rock-salt YbS in Fm-3m / PET-OMat, Reuss's bound at 300 K, on a structure that the potential relaxed and DFT didn't / incompressibility: 99 GPa [measured: bulk modulus = 74 GPa]
ZnAl2O4 spinel in Fd-3m / RPBE / incompressibility: 176 GPa [measured: bulk modulus = 201.7 GPa (normal spinel, high-pressure powder X-ray diffraction)]
bismuthinite (Bi2S3) in Pnma, geometry optimized at the r²SCAN+rVV10 level / RPA (remark: Reuss's bound; only a stand-in for this quantity) / incompressibility: 36 GPa [measured: bulk modulus = 36.6 GPa (pressure-volume equation of state)]
antifluorite Mg2Ge / rev-vdW-DF2 / incompressibility: 52 GPa [measured: bulk modulus = 54.6 GPa (Voigt average from measured stiffnesses)]
cubic Nb3Sn / optB88-vdW / incompressibility: 166 GPa [measured: bulk modulus = 160 GPa (300 K)]
α-BeH2 / BEEF-vdW, Reuss's bound, as under hydrostatic pressure / incompressibility: 21 GPa
cubic SrTiO3 in Pm-3m / GGA-PBE / incompressibility: 171 GPa [measured: bulk modulus = 176 GPa (tausonite, powder, isothermal, static compression)]
Cu in Fm-3m / revPBE / incompressibility: 129 GPa [measured: bulk modulus = 140 GPa (cold-drawn)]
rock-salt RbBr in Fm-3m / PBE0 / incompressibility: 13 GPa [measured: bulk modulus = 13 GPa (NaCl structure, 298 K, adiabatic)]
Be in P63/mmc / LDA / incompressibility: 132 GPa [measured: bulk modulus = 116 GPa]
auricupride (Cu3Au) / LDA / incompressibility: 191 GPa [measured: bulk modulus = 152 GPa]
NaSi3BO8 in P-1 / r2SCAN+D3, Reuss's bound, as under hydrostatic pressure / incompressibility: 74 GPa [measured: bulk modulus = 68.7 GPa (triclinic feldspar, B ordered in T1o, high-pressure powder X-ray diffraction)]
rock-salt BaO / revTPSS / incompressibility: 73 GPa [measured: bulk modulus = 72 GPa (adiabatic)]
Ca2MgSi2O7 in P-421m / r2SCAN+D3 / incompressibility: 100 GPa [measured: bulk modulus = 93.5 GPa (powder, synchrotron X-ray diffraction)]
zinc-blende CuCl / BLYP / incompressibility: 40 GPa [measured: bulk modulus = 38.1 GPa (powder, high-pressure neutron diffraction)]
Nb4AlC3 in P63/mmc / r2SCAN0 / incompressibility: 243 GPa
fluorite-type SrCl2 in Fm-3m / PET-OMat, Reuss's bound at 300 K, on a structure that the potential relaxed and DFT didn't / incompressibility: 30 GPa [measured: bulk modulus = 36.2 GPa]
siderite (FeCO3) in R-3c / r2SCAN+U, Reuss's bound, as under hydrostatic pressure / incompressibility: 118 GPa [measured: bulk modulus = 117 GPa (calcite structure, powder, 300 K, high-pressure XRD)]
Ti2AlN in P63/mmc / PET-MAD, Reuss's bound at 300 K, on a structure that the potential relaxed and DFT didn't / incompressibility: 138 GPa [measured: bulk modulus = 169 GPa (powder, synchrotron X-ray diffraction in a diamond anvil cell to about 50 GPa)]
calcite-type MnCO3 / revTPSS / incompressibility: 101 GPa [measured: bulk modulus = 108 GPa (compression equation of state)]
HfGeO4 in I41/a / revTPSS / incompressibility: 234 GPa [measured: bulk modulus = 242 GPa (high-pressure angle-dispersive powder X-ray diffraction)]
NaBrO3 in P213 / vdW-DF-cx / incompressibility: 28 GPa [measured: bulk modulus = 30.8 GPa (298 K, adiabatic)]
1T-TiSe2 / PBE0, Reuss's bound, as under hydrostatic pressure / incompressibility: 4 GPa
sylvanite AgAuTe4 / OFR2, Reuss's bound, as under hydrostatic pressure / incompressibility: 33 GPa [measured: bulk modulus = 41.1 GPa (low-pressure monoclinic P2/c, single crystal, 300 K, high-pressure XRD)]
skutterudite CeOs4P12 / LDA / incompressibility: 197 GPa [measured: bulk modulus = 150 GPa (filled skutterudite, LaFe4P12 type, x-ray diffraction)]
wurtzite ZnS in P63mc / PBE+D3 / incompressibility: 76 GPa [measured: bulk modulus = 76 GPa (single crystal)]
gamma-Ni31Si12 / r²SCAN / incompressibility: 223 GPa
B1 BaS / LDA / incompressibility: 51 GPa [measured: bulk modulus = 55.1 GPa (high-pressure X-ray diffraction)]
cubic CsPbCl3 in Pm-3m / revTPSS / incompressibility: 22 GPa [measured: bulk modulus = 20.5 GPa (cubic perovskite, 323 K, adiabatic, from single-crystal constants, pulse ultrasonic elastic constants)]
DyVO4 in I41/amd / PBEsol, Reuss's bound at 300 K, on the crystal relaxed again in that / incompressibility: 136 GPa [measured: bulk modulus = 118 GPa (powder, high-pressure X-ray diffraction in boron nitride)]
cubic SnTe / SCAN / incompressibility: 43 GPa [measured: bulk modulus = 42 GPa (NaCl type, mean cation polyhedral modulus, equals crystal's by symmetry)]
rock-salt VN in Fm-3m / revPBE / incompressibility: 272 GPa [measured: VN (Fm-3m): bulk modulus = 268 GPa (single crystal, film, Voigt-Reuss-Hill average of measured single-crystal elastic constants)]